SrLa2Cu2ZnTe3Se3 (Cm) by a fit to the RPA's screening (on r2SCAN's bands) -> screening wave vector 1.20 Å⁻¹
HfAl2(331) slab (Fd-3m, No. 227) by r²SCAN -> surface energy per unit area 1.85 J m-2
Hf2CN (P63/mmc), (20-23) surface by r²SCAN -> surface energy per unit area 2.43 J m-2
Li2Sr2AgAsTe2 (P63/mmc) by a fit to the RPA's screening (on r2SCAN's bands) -> screening wave vector 1.16 Å⁻¹
Rb3BAs2 (C2/c, No. 15) by r2SCAN+rVV10 -> V/N 34.0 Å³ per atom [measured: volume = 34.62 Å³/atom (diffraction)]
Zr2Pt2N(01-11) slab (P-3m1, No. 164) by r²SCAN -> surface energy per unit area 1.51 J m-2
Bi2HfO4S (P4/mmm, No. 123) by r²SCAN -> bulk modulus K 130 GPa
Mg4HfTi3N8 (R-3m, No. 166) by r2SCAN+rVV10 -> magnetization M 0.00 Bohr magnetons per atom
AlTe (C2/m) by DD-RSH-CAM with spin-orbit coupling -> computed Eg 1.80 eV
chalcopyrite CuInS2(110) slab by r²SCAN -> surface energy per unit area 0.52 J m-2
Na2Sr2CaSnO6 (Fddd, No. 70), H_i center by the study of a defect in DD-RSH-CAM (on r2SCAN's structures) -> DD-RSH-CAM donor level of Hi below the conduction band minimum 1.08 eV, DD-RSH-CAM acceptor transition level of the defect relative to the valence band maximum 4.88 eV, depth of the deepest CTL from the closest band edge (DD-RSH-CAM functional) 1.08 eV
Pd3Al4 (R-3m, No. 166), He_i center by r²SCAN (remark: in a cell of 21 atoms) -> interstitial helium binding energy -1.39 eV, relaxation volume of one He interstitial 4.5 Å³
SrSi7N10 (Pc, No. 7) by r²SCAN -> ΔEf -1.31 eV/atom
YPuN2 (R-3m) by r²SCAN -> V/N 14.9 Å³ per atom
Ca4MgSe5 (I4/m, No. 87) by r²SCAN -> ε_static (point-charge screening) 21.0
Ba15Sc16Ir4O45 (P1, No. 1) by r²SCAN -> density 6.26 g/cm3, formation energy with respect to competing phases 49 meV atom⁻¹, cohesive energy of the solid 6.28 eV/atom
Ag2MgSnSe4 (I-42m, No. 121) by HSE -> computed Eg 1.02 eV
CsCu2PaSe4 (Amm2, No. 38) by r²SCAN -> V/N 29.9 Å³ per atom
K3HgInTeS3(100) slab (P2_1/c, No. 14) by r²SCAN -> surface energy per unit area 0.22 J m-2
La4NiN2(010) slab (Cmcm, No. 63) by r²SCAN -> electron work function 2.59 eV
Ra2CeOsO6 (R-3m) by HSE -> computed direct band gap 1.24 eV
Lu5Si3C(10-12) slab (P6_3/mcm, No. 193) by r²SCAN -> surface energy per unit area 1.30 J m-2
chalcopyrite ZnGeP2 (I-42d) by r²SCAN -> density 4.17 g/cm3, formation energy with respect to competing phases -42 meV atom⁻¹, cohesive energy of the solid 3.32 eV/atom [measured: density = 4.17 g/cm³ (chalcopyrite)]
Rb4SrO2(O2) (Cccm, No. 66), (131) face by r²SCAN -> surface energy per unit area 0.32 J m-2
LaBiO3 (C2/m) by r2SCAN+U -> ΔEf -2.61 eV/atom
L12 FePd3 by r²SCAN -> density 10.81 g/cm3, formation energy with respect to competing phases 2 meV atom⁻¹, cohesive energy of the solid 4.39 eV/atom, electronic DOS g(EF) 0.46 per eV per atom
Ag12Cu4SbBr15 (Fmm2, No. 42) by r²SCAN -> ΔEf -0.33 eV/atom
Zn3(BO3)2 (Pnnm) by HSE -> computed Eg 4.80 eV
hexagonal VSi2 by r²SCAN -> V/N 12.5 Å³ per atom [measured: volume = 12.82 Å³/atom (diffraction)]
Ba2PdGe(001) slab (P2_1/m, No. 11) by GGA-PBEsol -> surface energy per unit area 0.35 J m-2
K5In4I9 (I4/mmm, No. 139), H_i center by r2SCAN+rVV10, against HSE06's band edges -> acceptor transition level relative to the valence band maximum 0.88 eV, deepest defect energy level (above the VBM or below the CBM, whichever is closer) 0.88 eV, defect formation energy of interstitial hydrogen in the +1 charge state for EF at the top of the valence band 1.50 eV
MgZnBe2Se4 (Pc, No. 7) by r²SCAN -> magnetization M 0.00 Bohr magnetons per atom